Computed values

When Sc2RhZn (space group P4/mmm) is calculated with SCAN (remark: doubtful: it includes the strain energy of another functional's geometry), the formation energy is -0.83 eV/atom.
When NaN3 (space group I4/mcm) is calculated with optPBE-vdW, the electron effective mass is 1.02 m_e.
We ran DFT-PBEsol on A15 Zr3Au (space group Pm-3n) and found that its lowest optical phonon at the zone centre (negative if imaginary) is 89.15 cm⁻¹.
When AgAlSeTe (space group I212121) is calculated with DFT (r2SCAN), the volume is 27.6 Å³/atom.
When Ti3NbPd8 (space group Immm) is calculated with DFT (r2SCAN), the formation energy is -0.60 eV/atom.
We ran MS1 on α-Pt2Si (biaxially strained by +1.2% in the (100) plane) and found that its volume is 15.3 Å³/atom. Measurements on unstrained Pt2Si (I4/mmm) find a volume of 15.49 Å³/atom (diffraction).
We ran r2SCAN+D3(BJ) on TaMoS3Te (space group P3m1) (biaxially strained by +2% in the (0001) plane) and found that its lowest optical phonon at the zone centre (negative if imaginary) is 24.39 cm⁻¹.
We ran hybrid DFT (HSE06) on MgY2Cu (space group P4mm) (same cell size and shape as MgY2Ag) and found that its magnetic moment is 0.34 μB/atom.
When KHgBiBr3Cl3 (space group P1) is calculated with MACE-MPA-0 (machine-learned potential), the volume is 37.4 Å³/atom.
When BTeF (space group Amm2) is calculated with PET-MAD-S 1.6+D3(BJ) (machine-learned potential), the formation energy is -1.06 eV/atom.
When ZrPt2Se3Te3 (space group P3m1) is calculated with BEEF-vdW, the volume is 26.3 Å³/atom.
We ran DFT-PBEsol on TaNb3 (space group P2/m) and found that its density of states within about 0.2 eV of the Fermi level is 1.470 states/eV per atom, its mean Fermi velocity is 4.164 10⁵ m/s, its shear modulus (Hill average) is 44.72 GPa, its Young's modulus (Hill average) is 124.3 GPa, its Drude plasma energy (mean over directions) is 8.318 eV and its resistivity times mean free path, ρλ (mean over directions) is 4.376 10⁻¹⁶ Ω m².
We ran HSE06+BSE on RbLiSeO4 (space group F-43m) and found that its binding energy of the lowest direct exciton is 2.591 eV, its energy of the lowest bright exciton is 4.984 eV and its refractive index at 589 nm with excitons is 1.593.
When Ga5N4As (space group R3m) is calculated with PET-MAD-S 1.6 (machine-learned potential), the shear modulus (Hill average) is 71.92 GPa, the Young's modulus (Hill average) is 185.4 GPa, the elastic constant C11 is 245.1 GPa, the elastic constant C12 is 101.0 GPa, the elastic constant C13 is 80.50 GPa and the elastic constant C33 is 304.9 GPa.
When YCuIn (space group C2/m) is calculated with hybrid DFT (HSE06) (remark: doubtful: it includes the strain energy of another functional's geometry), the formation energy is -0.45 eV/atom.
We ran RPA@PBEsol on MnPtNi2 (space group P4/mmm) (remark: doubtful: it includes the strain energy of another functional's geometry) and found that its formation energy is -0.31 eV/atom.